DFT results

- zirconium nitride chloride (ZrNCl) (R3̄m): HSE cell volume per atom 19.0 Å^3/atom [observed: volume = 17.29 Å³/atom (diffraction)]
- Li2ZnSiS4 (I-42m): HSE magnetization M 0.00 μB/atom